Formula & Space group & Case & Functional & Remark & Result & measured \\
\hline
CoGa & Pm-3m & on the lattice of CoFe & DFT-LDA & - & density of states within about 0.2 eV of the Fermi level 0.508 states/eV per atom; mean Fermi velocity 3.027 10⁵ m/s; largest spin moment on one atom 0.000 μB & - \\
TaW₇ & P2/m, monoclinic & - & DFT-LDA & - & density of states within about 0.2 eV of the Fermi level 0.417 states/eV per atom & - \\
B2 FeRh & - & - & DFT-LDA & - & density of states within about 0.2 eV of the Fermi level 1.151 states/eV per atom; mean Fermi velocity 2.841 10⁵ m/s; spin polarisation near the Fermi level -70.64 %; largest spin moment on one atom 3.126 μB & ordered moment 3 μB (CsCl structure, for Fe, neutron scattering) \\
antiperovskite La3AlN & Pm-3m & at 1 GPa & r2SCAN meta-GGA & - & density of states within about 0.2 eV of the Fermi level 0.457 states/eV per atom & - \\
MgY₂NiAg & Cmmm, orthorhombic & +4.5% biaxial strain parallel to (100), zero out-of-plane strain & BLYP & doubtful & density of states within about 0.2 eV of the Fermi level 0.835 states/eV per atom & - \\
CoNiZnSn & P4mm & -2.4% biaxial strain in the (001) plane & SCAN & - & density of states within about 0.2 eV of the Fermi level 0.430 states/eV per atom; spin polarisation near the Fermi level -15.47 %; largest spin moment on one atom 1.272 μB & - \\
Sb₂V₂P₃Cl₃ & Pmm2, orthorhombic & P = 2 GPa & GGA-PBEsol & - & density of states within about 0.2 eV of the Fermi level 0.734 states/eV per atom; spin polarisation near the Fermi level 23.28 %; largest spin moment on one atom 1.515 μB & - \\
Cr₆GaPb & Pm-3, cubic & - & GGA-PBEsol & - & density of states within about 0.2 eV of the Fermi level 0.739 states/eV per atom & - \\